Simulation summary

| Crystal | Space group | Case | Functional | Remark | Result | measured |
|---|---|---|---|---|---|---|
| Au4Rb5CsI2 | C2 | - | HSE06 hybrid DFT | - | ρ_calc 4.533 g/cm3; average nearest-neighbour interatomic distance 3.610 Å; a-axis length 8.956 Å; lattice parameter b 15.53 Å; unit cell dimension c 8.954 Å; β angle of the conventional unit cell 109.5 deg | - |
| V2CO | I4_1/amd | keeping the Ti2CO lattice | SG4 | - | theoretical E_g 0.0 eV | - |
| rock-salt CaO | Fm-3m | -2% biaxial strain in the (110) plane | DFT (PBEsol) | - | average volume per atom 13 Å3/atom | unstrained CaO (Fm-3m): volume = 13.97 Å³/atom (293 K, diffraction) |
| Li2O | Fm-3m | +3% uniaxial strain along [001] | r²SCAN+D4 | - | average volume per atom 8 Å3/atom | unstrained Li2O (Fm-3m): volume = 8.19 Å³/atom (diffraction) |
| InCuNi2 | P4/mmm | - | HSE12s | doubtful | average Fermi velocity 5.699 10⁵ m/s | - |
| Cu2ScInO2Te2 | P4mm | - | LAK | - | mean density of states in a window of roughly ±0.2 eV centred on E_F 0.234 states/eV per atom | - |
| GaAl2P3 | I-4m2 | +2% biaxial strain in the (001) plane | DFT-LDA | - | theoretical direct band gap 1.428 eV | - |
| CoMnSrP2 | I-4m2 | - | HSE06 hybrid DFT | - | mean density of states in a window of roughly ±0.2 eV centred on E_F 0.304 states/eV per atom | - |